DFT results

Compound  Space group  System  experiment  Functional  Calculated band-gap energy [eV]
MgZnO2  I41/amd  (001) surface, 6.5 Å film  MgZnO2 (alloy, P63mc): band gap = 4.5 eV (film)  HSE06@PBE  2.87